Ag2MgSiSe4 (I-4); AMSET without the carriers' screening of phonons (r²SCAN's bands fitted to HSE06's, with spin-orbit coupling); AMSET electron drift mobility at T = 600 K: 97 cm²/(V s); AMSET-calculated power factor (PF) at 600 K, maximised over electron concentration: 4.3 μW/(cm K²); AMSET-predicted Seebeck coefficient α at 600 K for 10¹⁹ cm⁻³ electron doping: -184 μV/K; peak dimensionless figure of merit for electron carriers at 600 K with an assumed phonon thermal conductivity κph: 0.22; second-best-axis μn at 600 K computed with AMSET: 94 cm²/(V s); intrinsic electron–polar-phonon scattering rate at 600 K: 81.8 per ps
LiEr4Ge4 (Pnma), (120) surface; DFT (r2SCAN); surface formation energy: 1.2 J/m2
Sr2MnSbO6 (I4/m); Meep, on r²SCAN+U with the gap of HSE06; wire-grid extinction ratio (ER) at λ = 193 nm: 28.5 dB; wire-grid transmission for the passed polarisation at 193 nm: 29 %
Ho2SBr2 (R-3m); DFT (r2SCAN); 633 nm reflectivity contrast between light polarizations: 35 points
TiZnAl2 (P4/mmm); DFT (r2SCAN); phonon-limited resistivity at 300 K along the most conductive direction (r2SCAN): 5.96 μΩ-cm; resistivity ratio of the least conductive to the most conductive direction at the r2SCAN level: 1.20; phonon-limited resistivity at 77 K from the Ziman formula (r2SCAN): 0.52 μΩ-cm; temperature coefficient of the phonon-limited resistivity at 300 K in r2SCAN: 0.410 % per K; Drude mean free time of electrons at 300 K from the r2SCAN functional: 27.5 fs; Drude plasma frequency calculated with r2SCAN: 5.15 eV
CuIn3Se5 (P1); r²SCAN+rVV10; calculated minimum direct band gap: 0.55 eV
InSbSe (Pnma); G₀W₀@r²SCAN, with spin-orbit coupling where it matters, at 300 K; conduction-band density of states mass from G₀W₀: 0.27 m_0
Sr2Ti3O8 (C2/m); TASK; calculated offset of the lowest direct gap above the band gap from the TASK meta-GGA: 0.11 eV
okayamalite (Ca2SiB2O7); r²SCANh; volume: 10 A^3/atom [lab value: volume 10.19 Å³/atom (diffraction)]
gamma-TiH (P4_2/mmc); DFT (r2SCAN); r2SCAN resistivity of a square wire of width 8 nm at 300 K, including any spin-orbit correction: 22.2 μΩ-cm; electron Drude lifetime τD at T = 300 K from r2SCAN, with spin–orbit correction if any: 14.8 fs; Ziman resistivity ρe-ph at T = 77 K: 3.57 μΩ-cm; r2SCAN plasma energy including any spin-orbit correction: 3.27 eV; (1/ρ)(dρ/dT) of the phonon-limited resistivity at 300 K in r2SCAN with any SOC correction: 0.381 % per K; resistivity anisotropy ρ_max/ρ_min (r2SCAN, with any spin-orbit correction): 3.26
BeCdGe2Sb4 (I-4), (102) surface; DFT (r2SCAN); surface formation energy: 0.6 J/m2
CdCN2 (R-3m); an optimally tuned hybrid (PBE-based); tuned short-range exact-exchange mixing parameter: 27.6 %; spread of the WF selected for tuning: 4.64 Å²
La2SiN3 (Cmce); DFT (r2SCAN); theoretical density: 6.44 g/cm^3; formation energy ΔEcp relative to the most competing phases: 35 meV per atom; cohesion energy: 5.99 eV per atom; electronic density of states at the Fermi level N(EF): 0.31 per eV per atom
ordered Mg0.5Cd0.5Te0.5S0.5 (P3m1); r²SCAN+rVV10; theoretical density: 4.33 g/cm^3; formation energy ΔEcp relative to the most competing phases: 149 meV per atom; cohesion energy: 3.14 eV per atom
InO (I4/mmm); G0W0 with spin-orbit coupling; calculated VBM–CBM gap: 2.0 eV
ZnAl2Te4 (I-4), temperature: 300, mass of: Al, mass: 69.7; Boltzmann equation in the hybrid HSE06, with Al's mass set to 69.7; relative coherence contribution to the lattice thermal conductivity at 300 K (BTE, HSE06, mass of one element modified): 0.68 %; 4ph share of the total scattering rate of heat-carrying phonons at 300 K (HSE06 phonon BTE, mass substitution on one element): 9.2 %; 50% heat accumulation mean free path Λ50 at 300 K from the Boltzmann transport equation (HSE06, mass substitution on one element): 105.8 nm; lattice thermal conductivity along the a axis at 300 K from the Boltzmann transport equation using HSE06, with the mass of one element altered: 5.28 W/m-K; lattice thermal conductivity along the b axis at 300 K from the Boltzmann transport equation in HSE06 with the atomic mass of one element changed: 5.28 W/m-K; HSE06 phonon thermal conductivity in the c direction at 300 K from the Boltzmann transport equation with the mass of one atomic species changed: 6.53 W/m-K
ZrTi2C (Cmmm), (130) slab; DFT (r2SCAN); WF: 4.2 eV
LaMoO3 (Pnma), temperature: 300, grain: 50; r²SCAN+U; four-phonon scattering fraction for heat-carrying modes at 300 K from the Boltzmann transport equation with r2SCAN+U: 8.0 %; thermal-conductivity-weighted median phonon mean free path Λ50 at 300 K (Boltzmann transport, r2SCAN with Hubbard U): 41.3 nm; fraction of bulk lattice thermal conductivity retained at a grain size of 50 nm (300 K, r2SCAN+U): 57.7 %
Ba10Bi4O3 (I4/mmm); r²SCAN+rVV10; theoretical density: 6.52 g/cm^3; formation energy ΔEcp relative to the most competing phases: 20 meV per atom; cohesion energy: 4.15 eV per atom; electronic density of states at the Fermi level N(EF): 0.44 per eV per atom
Li2MgTiO4 (I-4m2), (100) surface; r²SCAN+rVV10; surface formation energy: 0.9 J/m2
Sr2GaGeP (P2_1/m); hybrid DFT (HSE06); calculated minimum direct band gap: 0.91 eV
NdTeF (P4/nmm); DD-r²SCANH (remark: 4f levels left out); bandgap difference (lowest direct − fundamental, DD-r2SCANH): 0.00 eV
ordered BaHf0.5Ti0.5O3 (P4/mmm); DFT (r2SCAN); theoretical density: 7.27 g/cm^3; formation energy ΔEcp relative to the most competing phases: 13 meV per atom; cohesion energy: 6.73 eV per atom
K2Th2S5 (Cmce); r²SCAN+rVV10; bulk modulus B: 49 GPa
Mg3MoN4 (Pmn21); r²SCAN+rVV10; volume: 13 A^3/atom
Nb6Co16Si7 (Fm-3m), (111) slab; DFT (r2SCAN); surface formation energy: 2.7 J/m2
ordered Mg0.4Zn0.6Se0.2S0.8 (Cm); DFT (r2SCAN); enthalpy of formation: -1.2 eV per atom
KSnO2 (P-1); r²SCAN+rVV10; bulk modulus B: 39 GPa
SrYAgS3 (C2/m); r²SCAN+rVV10; theoretical density: 4.59 g/cm^3; formation energy ΔEcp relative to the most competing phases: 2 meV per atom; cohesion energy: 5.01 eV per atom
D019 Fe3Ga; DFT (r2SCAN); theoretical density: 8.11 g/cm^3; formation energy ΔEcp relative to the most competing phases: 39 meV per atom; cohesion energy: 4.29 eV per atom; electronic density of states at the Fermi level N(EF): 0.48 per eV per atom
La3Si4 (Immm); DFT (r2SCAN); shear modulus G: 49 GPa; E-modulus: 121 GPa
MgPd7Au4 (P-1); DFT (r2SCAN); magnetization M: 0.0 μB/atom